Calculations on hexagonal LiBaBi (space group P6̄m2, No. 187) with PBEsol yield an elastic constant C33 of 58.02 GPa, an elastic constant C44 of 15.34 GPa, a Poisson's ratio (Voigt–Reuss–Hill average) of 0.219, a longitudinal sound speed in the polycrystalline material of 3.033 km s⁻¹, a transverse wave speed cT in a polycrystalline solid of 1.819 km s⁻¹ and a θD from the mean sound velocity of 187.5 K. Experimentally, KMgBi (P4/nmm) has a Debye temperature of 212 K (single crystal, calorimetric, T^3 term of heat capacity). With PW91, we obtain for tetragonal KMgBi (space group P4/nmm, No. 129) an elastic constant C33 of 32.11 GPa, an elastic constant C44 of 9.74 GPa, a Poisson's ratio (Voigt–Reuss–Hill average) of 0.241, a longitudinal sound speed in the polycrystalline material of 2.951 km s⁻¹, a transverse wave speed cT in a polycrystalline solid of 1.725 km s⁻¹ and a θD from the mean sound velocity of 174.9 K. Calculations on rutile hafnia with PBEsol (remark: doubtful) yield an elastic constant C33 of 491.6 GPa. Calculations on trigonal Mg₂PI (space group P3m1, No. 156) with PBE yield an elastic constant C33 of 89.61 GPa, an elastic constant C44 of 7.37 GPa and a Poisson's ratio (Voigt–Reuss–Hill average) of 0.315. With PBEsol, we obtain for tetragonal CdTi₄P₄S (space group I4/mmm, No. 139) an elastic constant C33 of 290.2 GPa and an elastic constant C44 of 6.52 GPa. With PBE, we obtain for trigonal Li₂F (space group P3̄m1, No. 164) an elastic constant C33 of 92.63 GPa, an elastic constant C44 of 4.36 GPa and a Poisson's ratio (Voigt–Reuss–Hill average) of 0.294. With PBEsol, we obtain for tetragonal Ba₂HfNbO₆ (space group P4/mmm, No. 123) an elastic constant C33 of 340.1 GPa and an elastic constant C44 of 86.32 GPa. Calculations on trigonal YScInN₃ (space group P3m1, No. 156) with PBEsol yield an elastic constant C33 of 343.8 GPa, an elastic constant C44 of 88.86 GPa, a Poisson's ratio (Voigt–Reuss–Hill average) of 0.260, a longitudinal sound speed in the polycrystalline material of 7.153 km s⁻¹, a transverse wave speed cT in a polycrystalline solid of 4.071 km s⁻¹ and a θD from the mean sound velocity of 578.3 K. With r2SCAN, we obtain for rhombohedral In₃AlN₄ (space group R3̄m, No. 166) an elastic constant C33 of 427.2 GPa, an elastic constant C44 of 111.3 GPa, a Poisson's ratio (Voigt–Reuss–Hill average) of 0.262, a longitudinal sound speed in the polycrystalline material of 6.802 km s⁻¹, a transverse wave speed cT in a polycrystalline solid of 3.862 km s⁻¹ and a θD from the mean sound velocity of 565.9 K. With LDA, we obtain for trigonal Ga₄Se₃S (space group P3m1, No. 156) an elastic constant C33 of 35.62 GPa and an elastic constant C44 of 8.28 GPa. With rVV10, we obtain for skippenite (Bi2Se2Te) (space group R-3m) an elastic constant C33 of 45.60 GPa and an elastic constant C44 of 26.54 GPa. Experiment gives C (diamond, Fd-3m) a Poisson's ratio of 0.07 (298 K), a Knoop hardness of 7000 kgf/mm² (natural), a longitudinal speed of sound of 18.5 km/s (natural diamond) and a transverse speed of sound of 12.3 km/s (derived from measured elastic constants). Calculations on lonsdaleite (C) (space group P63/mmc) with PBEsol yield an elastic constant C33 of 1337 GPa, an elastic constant C44 of 462.0 GPa, a Poisson's ratio (Voigt–Reuss–Hill average) of 0.076, an empirically estimated Vickers hardness of 80.45 GPa, a longitudinal sound speed in the polycrystalline material of 18.12 km s⁻¹ and a transverse wave speed cT in a polycrystalline solid of 12.27 km s⁻¹. With LDA, we obtain for hexagonal zinc selenide (ZnSe) (space group P6₃mc, No. 186) (keeping the ZnS lattice) an elastic constant C33 of 208.1 GPa and an elastic constant C44 of 19.58 GPa. As measured, GeO2 (P42/mnm) has a C33 of 599.4 GPa (single crystal, ultrasonics), a C44 of 161.5 GPa (single crystal, ultrasonics), a Poisson's ratio of 0.256 (rutile, 293 K, Hill average of single-crystal elastic constants, ultrasonic pulse), a longitudinal speed of sound of 8.56 km/s (rutile, 298 K), a transverse speed of sound of 4.85 km/s (rutile, polycrystal) and a Debye temperature of 870 K (tetragonal). Calculations on rutile germania with PBEsol yield an elastic constant C33 of 533.4 GPa, an elastic constant C44 of 142.2 GPa, a Poisson's ratio (Voigt–Reuss–Hill average) of 0.257, a longitudinal sound speed in the polycrystalline material of 8.152 km s⁻¹, a transverse wave speed cT in a polycrystalline solid of 4.659 km s⁻¹ and a θD from the mean sound velocity of 729.7 K. With PBE, we obtain for tetragonal WCrO₆ (space group P4/mmm, No. 123) an elastic constant C33 of 515.6 GPa, an elastic constant C44 of 67.46 GPa and a largest local magnetic moment (spin contribution) of 0.123 μB. With PBEsol+D3(BJ), we obtain for tetragonal Cd₂SeS (space group P4̄m2, No. 115) an elastic constant C33 of 73.18 GPa, an elastic constant C44 of 22.86 GPa, a Poisson's ratio (Voigt–Reuss–Hill average) of 0.385, a longitudinal sound speed in the polycrystalline material of 3.894 km s⁻¹, a transverse wave speed cT in a polycrystalline solid of 1.683 km s⁻¹ and a θD from the mean sound velocity of 192.3 K. With PBE, we obtain for Sc2GaAlO6 (space group R3) an elastic constant C33 of 246.0 GPa and an elastic constant C44 of 76.87 GPa. With PBEsol, we obtain for trigonal BaCa₂F₆ (space group P3̄m1, No. 164) an elastic constant C33 of 121.5 GPa and an elastic constant C44 of 39.30 GPa. Calculations on Cd4HgS5 (space group I-4) with PBE yield an elastic constant C33 of 65.23 GPa and an elastic constant C44 of 24.00 GPa. Calculations on tetragonal strontium orthoplumbate (Sr₂PbO₄) (space group I4/mmm, No. 139) (P = 4 GPa) with PBE yield an elastic constant C33 of 223.5 GPa, an elastic constant C44 of 48.48 GPa, a Poisson's ratio (Voigt–Reuss–Hill average) of 0.295, a longitudinal sound speed in the polycrystalline material of 5.284 km s⁻¹, a transverse wave speed cT in a polycrystalline solid of 2.849 km s⁻¹ and a θD from the mean sound velocity of 374.4 K. Calculations on hexagonal NaCuAs (space group P6₃/mmc, No. 194) with r2SCAN yield an elastic constant C33 of 40.23 GPa, an elastic constant C44 of 14.22 GPa, a Poisson's ratio (Voigt–Reuss–Hill average) of 0.296, a longitudinal sound speed in the polycrystalline material of 4.114 km s⁻¹, a transverse wave speed cT in a polycrystalline solid of 2.213 km s⁻¹ and a θD from the mean sound velocity of 268.9 K. With PBE, we obtain for trigonal Cd₂ZnS₃ (space group P3m1, No. 156) an elastic constant C33 of 105.8 GPa, an elastic constant C44 of 17.44 GPa, a Poisson's ratio (Voigt–Reuss–Hill average) of 0.342, a longitudinal sound speed in the polycrystalline material of 4.354 km s⁻¹, a transverse wave speed cT in a polycrystalline solid of 2.136 km s⁻¹ and a θD from the mean sound velocity of 247.3 K. Calculations on trigonal HfSSe (space group P3m1, No. 156) with PBE+D3(BJ) yield an elastic constant C33 of 44.37 GPa and an elastic constant C44 of 12.61 GPa. Calculations on trigonal Cs₄WTeO₆ (space group P3, No. 143) with LDA yield an elastic constant C33 of 36.92 GPa, an elastic constant C44 of 3.10 GPa, a Poisson's ratio (Voigt–Reuss–Hill average) of 0.404, a longitudinal sound speed in the polycrystalline material of 2.551 km s⁻¹, a transverse wave speed cT in a polycrystalline solid of 1.025 km s⁻¹ and a θD from the mean sound velocity of 118.2 K.